{"formula": "Nb2VN3", "sg": "C2/m", "xc": "PET-MAD-S 1.6 (machine-learned potential)", "volume [Å³/atom]": 10}
{"formula": "ordered Ge0.5Si2.5N4", "sg": "R-3m, No. 166", "case": "pressurized to 6 GPa", "xc": "GGA-PBEsol", "conduction-band effective mass [m_0]": 0.33}
{"formula": "Ru4SiGe3", "sg": "R3", "xc": "SevenNet-l3i5 (machine-learned potential)", "volume [Å³/atom]": 14}
{"formula": "Co2NiSi6", "sg": "Immm, No. 71", "case": "pressurized to 15 GPa", "xc": "LDA", "average DOS within approximately ±0.2 eV of the Fermi level [states/eV per atom]": 0.199}
{"formula": "In2O3", "sg": "Pbcn", "xc": "r²SCAN", "remark": "without LO-TO splitting", "top zone-centre optical mode [1/cm]": 619, "experimental value": "In2O3 (cubic bixbyite, Ia-3): highest zone-centre phonon 636.2 cm⁻¹ (single crystal, 10 K, Raman spectroscopy)"}
{"formula": "CoFePd", "sg": "P3m1, No. 156", "xc": "LDA", "remark": "doubtful: it includes the strain energy of another functional's geometry", "formation energy [eV/atom]": 0.1}
{"formula": "Li2MnN2", "sg": "P-3m1, No. 164", "case": "ε_[1-100] = +1.5%, uniaxial", "xc": "r²SCAN", "a [Å]": 3.032, "lattice constant c [Å]": 5.274, "volumetric mass density [g/cc]": 3.863, "average nearest-neighbour interatomic distance [Å]": 1.948, "minimum distance from Li to its nearest neighbors [Å]": 1.925, "distance from Li to its farthest first-shell neighbor [Å]": 1.936}
{"formula": "GeMg2O6Si", "sg": "R3, No. 146", "case": "R3-ordered, unlike-pair fraction 100%", "xc": "rigid-ion Morse (force field)", "volume [Å³/atom]": 9}
{"formula": "AgAsO2", "sg": "C2/m, No. 12", "xc": "SevenNet-0 (machine-learned potential)", "bulk modulus K [GPa]": 21}
{"formula": "C3Nb2Ta3Ti", "sg": "Cm, No. 8", "case": "under biaxial strain of +2% in the (001) plane", "xc": "PET-OMat-S (machine-learned potential)", "total energy per atom referenced to zero strain [meV/atom]": 15.48, "direction-averaged in-plane stress σip (positive for tension) [GPa]": 8.575}
{"formula": "AuBi2CuS4", "sg": "Pm, No. 6", "case": "under biaxial strain of -1.5% in the (001) plane", "xc": "MACE-MPA-0 (machine-learned potential)", "total energy per atom referenced to zero strain [meV/atom]": 2.294, "direction-averaged in-plane stress σip (positive for tension) [GPa]": -1.083}
{"formula": "CuIn5Se8", "sg": "F-43m, No. 216", "xc": "GGA-PBEsol", "average DOS within approximately ±0.4 eV of the Fermi level [states/eV per atom]": 0.260}
{"formula": "AlBiLa2O6", "sg": "P4/mmm, No. 123", "xc": "GGA-PBEsol", "remark": "without LO-TO splitting", "top zone-centre optical mode [1/cm]": 784}
{"formula": "In5GaTe2Se4", "sg": "P3m1", "case": "+2.4% biaxial strain in the (0001) plane", "xc": "PBE+D3(BJ)", "a [Å]": 4.192, "lattice constant c [Å]": 24.53, "volumetric mass density [g/cc]": 5.404, "average nearest-neighbour interatomic distance [Å]": 2.717, "minimum distance from Ga to its nearest neighbors [Å]": 2.612, "distance from Ga to its farthest first-shell neighbor [Å]": 2.643}
{"formula": "CuInO2", "sg": "P4mm, No. 99", "xc": "SevenNet-l3i5 (machine-learned potential)", "volume [Å³/atom]": 14, "experimental value": "CuInO2 (R-3m): volume 13.60 Å³/atom (diffraction)"}
{"formula": "Al6CuMoRu", "sg": "I4mm, No. 107", "xc": "PET-OMat-S (machine-learned potential)", "lowest optical phonon frequency at Γ (imaginary shown as negative) [1/cm]": 76.10}
{"formula": "ordered Cd0.5Zn0.5S", "sg": "Pmn21, No. 31", "xc": "GLLB-SC", "calculated band gap [eV]": 2.7}
{"formula": "ordered Sn0.25Ge0.75Se", "sg": "Pm, No. 6", "case": "ε_[010] = +0.75%, uniaxial", "xc": "rev-vdW-DF2", "volume [Å³/atom]": 25}
{"formula": "Ge6NbTa2", "sg": "C222, No. 21", "xc": "r²SCAN", "remark": "doubtful: it includes the strain energy of another functional's geometry", "formation energy [eV/atom]": -0.3}
{"formula": "ordered Ta0.5Nb0.5N", "sg": "Imm2, No. 44", "xc": "GGA-PBEsol", "average DOS within approximately ±0.2 eV of the Fermi level [states/eV per atom]": 0.080}
{"formula": "FeO", "sg": "Fm-3m", "case": "started as I4/mmm", "xc": "BLYP", "magnetic moment [μB per atom]": 2.0}
{"formula": "L10 PdPt", "sg": "P4/mmm, No. 123", "case": "under biaxial strain of -0.5% in the (001) plane", "xc": "EAM (force field)", "lowest optical phonon frequency at Γ (imaginary shown as negative) [1/cm]": 122.2}
{"formula": "BaO6SrTi2", "sg": "Amm2, No. 38", "case": "ε_[100] = -0.5%, uniaxial", "xc": "GGA-PBEsol", "volume [Å³/atom]": 12}
{"formula": "hexagonal-diamond Ge", "sg": "P63/mmc", "case": "-3% biaxial strain in the (0001) plane", "xc": "GGA-PBE", "volume [Å³/atom]": 23, "experimental value": "unstrained Ge (Fd-3m): volume 22.63 Å³/atom (298 K, diffraction)"}
{"formula": "Ag2Ba2CTe", "sg": "P-6m2, No. 187", "xc": "LAK", "remark": "doubtful", "conduction-band effective mass [m_0]": 0.07}
{"formula": "Al3Co2Sm", "sg": "P6/mmm, No. 191", "xc": "SevenNet-l3i5 (machine-learned potential)", "volume [Å³/atom]": 16}
{"formula": "VSnHfSe6", "sg": "P3m1", "xc": "rev-vdW-DF2", "volumetric mass density [g/cc]": 6.394, "average nearest-neighbour interatomic distance [Å]": 2.642, "a [Å]": 3.695, "lattice constant c [Å]": 18.06, "average of the 6 shortest interatomic distances from the Hf site [Å]": 2.666}
{"formula": "BiNbS2Se2", "case": "2D sheet, ε_biax = +3% in plane", "xc": "GGA-PBE", "calculated band gap [eV]": 0.8}
{"formula": "Cu2GePbSe4", "sg": "I-4, No. 82", "case": "under biaxial strain of -4.5% in the (001) plane", "xc": "GGA-PBE", "remark": "doubtful: the gap is so narrow that the bands may be crossed or inverted", "calculated band gap [eV]": 0.1}
{"formula": "AlTaSe2Te2", "case": "sheet, -1.5% uniaxial strain along a shortest lattice vector", "xc": "GGA-PBEsol", "remark": "doubtful", "electron work function [eV]": 4.8}
{"formula": "Hf2N5NbZr2", "sg": "I4/mmm, No. 139", "xc": "GGA-PBE", "volume [Å³/atom]": 12}
{"formula": "ordered In0.5Sc0.5N", "sg": "P3m1, No. 156", "case": "P3m1-ordered, unlike-pair fraction 12%", "xc": "PET-MAD-S 1.6 (machine-learned potential)", "formation energy [eV/atom]": -1.0}